[r²SCAN+U] Nb8Fe3MnO24 (#3): calculated electronic band gap = 1.92 eV
[DD-r²SCANH with spin-orbit coupling] WZrLi2O6 (#146): calculated electronic band gap = 5.28 eV
[HSE] Sr3CaO4 (Cmmm): calculated electronic band gap = 4.81 eV
[HSE] copper(I) tetracyanoborate (CuBC4N4) (#215): calculated electronic band gap = 4.84 eV
[DD-RSH-CAM with spin-orbit coupling] ZnCd4Te5 (#160): calculated electronic band gap = 1.69 eV; vs experiment: ZnCd4Te5 (alloy, F-43m): band gap = 1.57 eV (300 K, optical transmission cut-on)
[rev-vdW-DF2] Hg2La (#191): calculated electronic band gap = 0.00 eV
[HSE] SnRbTe2 (#140): calculated electronic band gap = 0.00 eV
[HSE06+D3] SnTe2 (I-42d): calculated electronic band gap = 0.65 eV